{"compound": "Ti2HfCN2", "space_group": "P3m1", "system": "-4.5% biaxial strain in the (11-20) plane", "method": "PET-OMAD-S (machine-learned potential)", "volume [Å³/atom]": 10}
{"compound": "MoCSi", "space_group": "I4mm", "system": "+2% (001) biaxial strain", "method": "rSCAN", "density of states within about 0.2 eV of the Fermi level [states/eV per atom]": 0.677, "mean Fermi velocity [10⁵ m/s]": 4.311}
{"compound": "Cu3ZnF8", "space_group": "Cmmm", "method": "GGA-PBE", "remark": "doubtful: it includes the strain energy of another functional's geometry", "energy of formation [eV/atom]": -1.7}
{"compound": "aluminum orthoniobate (AlNbO4)", "space_group": "I-4m2", "method": "revTPSS", "calculated smallest direct gap [eV]": 1.838}
{"compound": "Ga4Se3S", "space_group": "R3m", "method": "PET-OMat-S+D3(BJ) (machine-learned potential)", "volume [Å³/atom]": 24}
{"compound": "dizirconium carbide (Zr2C)", "space_group": "R-3m", "method": "GGA-PBEsol", "calculated band gap [eV]": 0.0}
{"compound": "arsenic (As)", "system": "2D sheet, uniaxially strained in-plane by +3%, normal to a shortest lattice vector, remaining dimensions unchanged", "method": "LDA", "mean electron mass [m_e]": 0.05}
{"compound": "post-perovskite sodium magnesium trifluoride", "system": "initial space group Cmc21", "method": "r²SCAN", "shear modulus (Hill average) [GPa]": 38.46, "Young's modulus (Hill average) [GPa]": 97.87, "energy relative to the Pnma structure [meV/atom]": 28.15, "Poisson's ratio (Hill average)": 0.272, "longitudinal speed of sound in a polycrystal [km/s]": 6.221, "lab value": "NaMgF3 (perovskite, Pnma): shear modulus 46.7 GPa (298 K, Voigt-Reuss-Hill average)"}
{"compound": "Ce4AuPdCu2", "space_group": "Pmmm", "system": "pressure: 3 GPa", "method": "GGA-PBE", "volume [Å³/atom]": 21}
{"compound": "MoFe2Al", "space_group": "I4/mmm", "system": "+2.25% (001) biaxial strain", "method": "GGA-PBEsol", "density of states within about 0.4 eV of the Fermi level [states/eV per atom]": 0.677, "largest spin moment on one atom [μB]": 1.136, "energy relative to the unstrained cell [meV/atom]": 13.77, "mean in-plane stress, positive in tension [GPa]": 8.129}
{"compound": "trigonal elemental selenium", "method": "PBE+D4", "volume [Å³/atom]": 24, "lab value": "volume 27.26 Å³/atom (diffraction)"}
{"compound": "TaWCO", "space_group": "P3m1", "method": "GGA-PBE", "volume [Å³/atom]": 13}
{"compound": "MgSe2", "space_group": "P6_3/mmc", "method": "WC", "density of states within about 0.2 eV of the Fermi level [states/eV per atom]": 0.134}
{"compound": "lead monosulfide (PbS)", "space_group": "Fm-3m", "system": "lattice parameters set to PbSe values", "method": "PET-OMAD-S (machine-learned potential)", "shear modulus (Hill average) [GPa]": 21.63, "Young's modulus (Hill average) [GPa]": 54.35, "elastic constant C11 [GPa]": 87.32, "elastic constant C12 [GPa]": 12.19, "elastic constant C44 [GPa]": 14.68, "Poisson's ratio (Hill average)": 0.257, "lab value": "unstrained PbS (Fm-3m): C12 29.8 GPa (300 K), C44 24.8 GPa (300 K), Poisson's ratio 0.28 (300 K, ultrasonic pulse-echo); unstrained PbS (galena, Fm-3m): shear modulus 31.9 GPa (298 K, isotropic average); unstrained PbS (rock salt, Fm-3m): Young's modulus 70.2 GPa (ultrasonic sound velocity), C11 127 GPa (300 K)"}
{"compound": "LiFe6Ge3Si", "space_group": "R3m", "system": "uniaxial strain ε = -3.6% along [0001]", "method": "revTPSS", "density of states within about 0.4 eV of the Fermi level [states/eV per atom]": 0.699, "spin polarisation near the Fermi level [%]": -31.59, "largest spin moment on one atom [μB]": 1.909}
{"compound": "manganomanganic oxide (Mn3O4)", "space_group": "Fd-3m", "method": "CHGNet 0.3.0 (machine-learned potential)", "volume [Å³/atom]": 12, "lab value": "Mn3O4 (I41/amd): volume 11.21 Å³/atom (diffraction)"}
{"compound": "InGa7Se8", "space_group": "P3m1", "system": "[1-100]–[0001] shear strain: +2.4%", "method": "HSE06@PBE", "calculated band gap [eV]": 1.5}
{"compound": "MoV3Se8", "space_group": "C2/m", "system": "-0.8% biaxial strain in the (001) plane", "method": "GGA-PBEsol", "lattice constant a [Å]": 10.75, "lattice constant b [Å]": 6.521, "lattice constant c [Å]": 6.250, "density [g/cm³]": 6.673, "mean distance to the nearest neighbour [Å]": 2.455, "shortest distance from Se to its first shell of neighbours [Å]": 2.443}
{"compound": "Mg2OsH6", "space_group": "Fm-3m", "system": "+3% (111) biaxial strain", "method": "GGA-PBEsol", "static permittivity": 19}
{"compound": "Pd3Al", "space_group": "Pm-3m", "system": "lattice parameters set to Ni3Al values", "method": "GGA-PBEsol", "density of states within about 0.2 eV of the Fermi level [states/eV per atom]": 0.594, "mean Fermi velocity [10⁵ m/s]": 4.552}
{"compound": "Rb4Cd2CS2", "space_group": "P4/mmm", "system": "pressure: 1.5 GPa", "method": "GGA-PBE", "density of states within about 0.2 eV of the Fermi level [states/eV per atom]": 0.554}
{"compound": "MgCd2ZnS4", "space_group": "I-4", "method": "PET-OMAD-S+D3(BJ) (machine-learned potential)", "energy of formation [eV/atom]": -0.9}
{"compound": "Pd5NiGe3", "space_group": "Amm2", "system": "uniaxial strain ε = +2.4% along [010]", "method": "MACE-MPA-0 (machine-learned potential)", "volume [Å³/atom]": 15}
{"compound": "Pt4S2SeTe5", "space_group": "P3m1", "method": "LDA", "density of states within about 0.4 eV of the Fermi level [states/eV per atom]": 0.515}
{"compound": "MgTlGe", "space_group": "P6_3mc", "method": "r²SCAN", "remark": "doubtful: it includes the strain energy of another functional's geometry", "energy of formation [eV/atom]": 0.2}
{"compound": "TiMg", "space_group": "R-3m", "method": "r²SCAN", "volume [Å³/atom]": 19}
{"compound": "LaSH", "space_group": "P4/nmm", "method": "r2SCAN+rVV10", "mean electron mass [m_e]": 0.43}
{"compound": "YCd4SbO4", "space_group": "P4/mmm", "method": "GGA-PBE", "remark": "without LO-TO splitting", "top optical phonon [cm-1]": 450}
{"compound": "KSn2AsBr2", "space_group": "P-6m2", "method": "PET-MAD-S 1.6 (machine-learned potential)", "lowest optical phonon at the zone centre (negative if imaginary) [cm⁻¹]": 45.18}
{"compound": "trigonal dititanium carbide", "space_group": "R-3m", "system": "-1.5% (10-10) biaxial strain", "method": "GGA-PBEsol", "lattice constant a [Å]": 3.063, "lattice constant c [Å]": 14.08, "density [g/cm³]": 4.748, "mean distance to the nearest neighbour [Å]": 2.085, "shortest distance from Ti to its first shell of neighbours [Å]": 2.085, "longest distance from Ti to its first shell of neighbours [Å]": 2.104}
{"compound": "lead zirconate titanate 50/50 (Pb2ZrTiO6)", "space_group": "P4/mmm", "method": "GGA-PBEsol", "volume [Å³/atom]": 13}
{"compound": "Cd2SeSO8", "space_group": "Pm", "system": "-1% biaxial strain in the (001) plane", "method": "HSE06@PBE", "calculated smallest direct gap [eV]": 4.332}